Simulation summary

compound  space group  case  method  mean atomic volume [Å³ per atom]  measured
cubic PbTiO3  Pm-3m  pressurized to 8 GPa  PET-OMat-S (machine-learned potential)  12.0  PbTiO3 (P4mm) at ambient pressure: volume 12.66 Å³/atom (90 K, diffraction)